Simulation summary

1. monoclinic Mg1 N5 Ti4 in C2/m, double counting: following, bands: pbesol, kelvin: 600: PBEsol+DMFT at 600 K, paramagnetic energy gap from paramagnetic DMFT 0.0 eV, DMFT quasiparticle mass enhancement m*/mb 1.18, electronic specific heat coefficient γ per formula unit from dynamical mean-field theory 9.9 mJ/(mol K²), long-time μ_loc (DMFT) 0.07 Bohr magnetons, instantaneous on-site magnetic moment m_inst (DMFT) 1.407 Bohr magnetons
2. ZnAlSbTe in P3m1: r²SCAN+rVV10 formation energy per atom -0.37 eV per atom
3. rhombohedral O3 Sc1 V1 in R-3: hybrid DFT (HSE06) computed smallest direct band-gap energy Eg,dir 2.97 eV, crystallographic density Dx 4.40 g/cm³, energy above the lowest-energy combination of other phases 48 meV per atom
4. zinc-blende GaAs in F-43m, (1 0 0) surface: r²SCAN+rVV10 surface formation energy 1.11 J/m² [measured: GaAs (zinc-blende, F-43m): surface energy = 0.86 J/m² ((110) face)]
5. trigonal Bi1 Sb1 Te2 in P3m1: HSE06 with spin-orbit coupling spin–orbit lowering of the HSE06 gap Eg 0.00 eV, non-SOC HSE06 bandgap 0.00 eV
6. monoclinic Ir5 Mn1 in C2/m: DFT (r2SCAN) K0 315 GPa
7. tetragonal Cr3 Ga1 N1 in P-4m2, wavelength: 633, thickness: 10: r²SCAN, for the best-conducting or the mean polarisation (remark: above a zero of ε1 at 0.85 eV that is too damped to count) ħω_p of the lowest plasmon (most conductive polarisation or polarisation average) 15.12 eV
8. orthorhombic Cr1 N2 Zr1 in Pnma: DFT (r2SCAN) K0 246 GPa
9. rhombohedral C1 Mg1 N2 in R-3m: a learned potential, quasi-harmonic to first order, on a structure that the potential relaxed and DFT didn't thermal expansion coefficient along the c axis at 300 K from a machine-learned potential 2.2 ppm/K
10. CuC5H6O4·H2O in P21/c: r²SCAN+U+rVV10 atomic volume 8.6 Å3/atom [measured: volume = 8.87 Å³/atom (294 K, diffraction)]
11. rhombohedral Li2 Mn1 O6 W1 in R3: r²SCANh computed smallest direct band-gap energy Eg,dir 2.73 eV, crystallographic density Dx 6.20 g/cm³, energy above the lowest-energy combination of other phases 58 meV per atom
12. CoPtF6 in R-3: r²SCAN+U K0 42 GPa
13. tetragonal C2 Mg1 in P4_2/mnm: DFT (r2SCAN) magnetic moment 0.00 Bohr magnetons per atom
14. hexagonal Cu1 Sc1 Si1 in P-62m: DFT (r2SCAN) formation energy per atom -0.70 eV per atom
15. rhombohedral Ba1 S4 Sn3 in R-3m: r²SCAN+rVV10 magnetic moment 0.00 Bohr magnetons per atom
16. BiCrTeO6 in P-31c: DFT (r2SCAN) atomic volume 12.8 Å3/atom